Ge7 S2 Se1 Te4 [No. 160] (+0.8% biaxial strain in the (0001) plane) was studied in SevenNet-l3i5 (machine-learned potential), where its volume per atom equals 25.7 Å3/atom.
Br6 Ca1 Pb2 [No. 166] was studied in r2SCAN+rVV10, where its volume per atom equals 34.1 Å3/atom.
Gd1 K1 O2 [No. 166] was studied in MS-PBEl, where its volume per atom equals 17.1 Å3/atom.
Measurements on C12H10Cl2HgN2O4 (P-1) at ambient pressure find a volume of 11.63 Å³/atom (298 K, diffraction). Within HSE06+D3, C12H10Cl2HgN2O4 [No. 2] (at 0.5 GPa) is found to have a volume per atom of 10.9 Å3/atom.
Cr1 O6 Sb2 [No. 136] was studied in PET-OMat-S (machine-learned potential), where its volume per atom equals 12.1 Å3/atom.
Within GFN1-xTB (tight binding), Ru8 Ta1 [No. 139] is found to have a volume per atom of 14.0 Å3/atom.
Within DFT (PBEsol), Li14 N6 O3 P2 [No. 147] is found to have a volume per atom of 8.8 Å3/atom.
Within DFT (PBEsol), ZnPtAg3 [Cm] is found to have a volume per atom of 15.7 Å3/atom.
Experimentally, C23H25NO4 (P-1) at ambient pressure has a volume of 9.66 Å³/atom (173 K, diffraction). C23H25NO4 [No. 2] (at 1 GPa) was studied in PET-MAD-S 1.6+D3(BJ) (machine-learned potential), where its volume per atom equals 8.6 Å3/atom.
Bi2 Fe1 O6 Sr1 [No. 146] (+2% uniaxial strain along [0001]) was studied in DFT (PBEsol), where its volume per atom equals 14.6 Å3/atom.
Within DFT (PBEsol), La1 Sb6 Y5 [No. 12] is found to have a volume per atom of 29.4 Å3/atom.
Within PET-OMat-S (machine-learned potential), Ag1 Au1 Pt6 [No. 123] (-1.5% biaxial strain in the (001) plane) is found to have a volume per atom of 15.9 Å3/atom.
Within DFT (PBEsol), Ti2GaC [R3m] (+2% uniaxial strain along [1-100]) is found to have a volume per atom of 13.5 Å3/atom.
Within DFT (r2SCAN), Ag2 Au1 Pt1 [No. 166] (-1.2% uniaxial strain along [0001]) is found to have a volume per atom of 16.6 Å3/atom.
BaCaNH [P63mc] was studied in hybrid DFT (HSE06), where its volume per atom equals 19.3 Å3/atom.
Al3 B2 In2 Sb7 [No. 160] was studied in TM, where its volume per atom equals 27.2 Å3/atom.
When MnSO4 (Cmcm) is measured, the volume is 12.09 Å³/atom (diffraction). α-manganese sulfate was studied in DFT (PBEsol), where its volume per atom equals 12.0 Å3/atom.
Experiment gives Fe2P2O7 (P21/c) a volume of 11.11 Å³/atom (298 K, diffraction). Within DFT (r2SCAN), ferrous pyrophosphate (Fe2P2O7) [No. 12] is found to have a volume per atom of 10.9 Å3/atom.
When SiC (P63mc) is measured, the volume is 10.34 Å³/atom (diffraction). 2H-silicon carbide [No. 186] (started as wurtzite) was studied in MACE-MPA-0 (machine-learned potential), where its volume per atom equals 10.6 Å3/atom.
Au1 Zn5 [No. 189] was studied in PET-MAD-S 1.6 (machine-learned potential), where its volume per atom equals 14.6 Å3/atom.
C1 P4 Si2 [No. 41] was studied in PET-OMat-S (machine-learned potential), where its volume per atom equals 20.8 Å3/atom.
Ir1 Ti8 [No. 139] (at 4 GPa) was studied in DFT (PBEsol), where its volume per atom equals 15.4 Å3/atom.
Bi2 O8 Ta1 Y1 [No. 71] was studied in DFT (PBEsol), where its volume per atom equals 14.2 Å3/atom.
Within DFT (PBEsol), As2 Ba1 Cd1 Cs2 [No. 107] is found to have a volume per atom of 36.7 Å3/atom.